First-principles data

In the lab, Sr5Nb4O15 (P-3c1) shows a = 5.666, c = 22.968 Å (293 K, diffraction). With revPBE+D3, we obtain for Sr5Nb4O15 (P-3c1) a lattice parameter a of 5.678 Å and a lattice parameter c of 22.944 Å. Calculations on Na2Be4(B2O5)(BO3)2 (P1) (on the r2SCAN structure) with r2SCAN0 yield a calculated VBM–CBM gap of 7.91 eV. As measured, Ba2In2Se5 (Pbca) has a = 12.225, b = 13.657, c = 13.182 Å (diffraction, on the paper's own axes). With r2SCANh, we obtain for Ba2In2Se5 (Pbca) a lattice parameter a of 12.346 Å, a lattice parameter b of 13.782 Å and a lattice parameter c of 13.313 Å. In experiments on Ba3Tb2P4S16 (Pbcn), the volume is 24.74 Å³/atom (293 K, diffraction). Calculations on Ba3Tb2P4S16 (Pbcn) with MS2 yield a volume per atom of 25.4 A^3/atom. As measured, MoO3 (Pnma) has a = 13.867, b = 3.695, c = 3.957 Å (orthorhombic alpha-MoO3, powder, the setting, XRD Rietveld refinement, on the paper's own axes). Calculations on alpha-MoO3 (Pnma) with revPBE (remark: it relaxed far from the starting structure) yield a lattice parameter a of 18.856 Å, a lattice parameter b of 3.671 Å and a lattice parameter c of 4.008 Å. Experimentally, ZnSb (Pbca) has a band gap of 0.56 eV (orthorhombic, 0 K). Calculations on orthorhombic ZnSb (on the r2SCAN structure) with r2SCAN with independent particles and HSE06's gap, where absorption reaches 1 per μm (remark: by direct transitions alone, 0.47 eV above the indirect gap) yield a calculated optical gap of 1.06 eV. When Ni3TeO6 (R3) is measured, the optical gap is 2.6 eV (roughly, the onset of strong interband transitions, at 4.2 and 300 K, from optical transmittance, on a single crystal). With PBE0, we obtain for Ni3TeO6 (R3) (on the r2SCAN+U structure) a calculated direct band gap of 4.19 eV. Measurements on CaFeSi2O6 (C2/c) find a formation enthalpy of -2845.4 kJ/mol, or -2.949 eV/atom (hedenbergite, 298 K). Calculations on hedenbergite (CaFeSi2O6) with rev-vdW-DF2 yield a formation energy from the elements of -2.65 eV per atom.